Simulation summary

When HfMo8 (I4/mmm, No. 139) is calculated with PET-OMat-S (machine-learned potential), the V/N is 16 A^3/atom.

When ScCoZn (Imma, No. 74) (-1% biaxial strain in the (100) plane) is calculated with r²SCAN, the V/N is 14 A^3/atom.

We ran GGA-PBEsol on CaLaAlS4 (P2_1/m, No. 11) and found that its V/N is 23 A^3/atom.

When 1T-VS2 (P-3m1) is calculated with rev-vdW-DF2, the V/N is 17 A^3/atom.

When CsO2Cl (Cmcm) is calculated with PET-OMat-S (machine-learned potential), the V/N is 25 A^3/atom.

We ran LDA on TaRh (Pm-3m, No. 221) and found that its V/N is 15 A^3/atom.

When Nb3Ni2 (P6_3/mmc, No. 194) is calculated with HISS, the V/N is 16 A^3/atom.

When Fe4CoRh (F-43m, No. 216) is calculated with MS-B86bl, the V/N is 12 A^3/atom.

We ran GGA-PBEsol on VWB4 (Pmmm, No. 47) and found that its V/N is 8 A^3/atom.

We ran MACE-MPA-0 (machine-learned potential) on NbCo2 (P6_3/mmc, No. 194) (-1.5% uniaxial strain along [0001]) and found that its V/N is 13 A^3/atom. Measurements on unstrained NbCo2 (Fd-3m) find a volume of 12.95 Å³/atom (diffraction).

We ran r2SCAN+rVV10 on GeAs2Te4 (R-3m, No. 166) (-1% uniaxial strain along [11-20]) and found that its V/N is 28 A^3/atom.

When MnPd8 (I4/mmm, No. 139) (spins alternating (101) planes) is calculated with HSE (remark: doubtful), the V/N is 15 A^3/atom.

When Zr6RuTeSe (P-6, No. 174) is calculated with PET-OMat-S (machine-learned potential), the V/N is 21 A^3/atom.

When Ag2CdSnTeS2Se (Cm, No. 8) is calculated with PET-MAD-S 1.6+D3(BJ) (machine-learned potential), the V/N is 27 A^3/atom.

We ran LDA on Cd2SeTe (P3m1) and found that its V/N is 31 A^3/atom.

We ran MACE-MPA-0 (machine-learned potential) on MnCu4S5 (I-4, No. 82) (+1% biaxial strain in the (001) plane) and found that its V/N is 18 A^3/atom.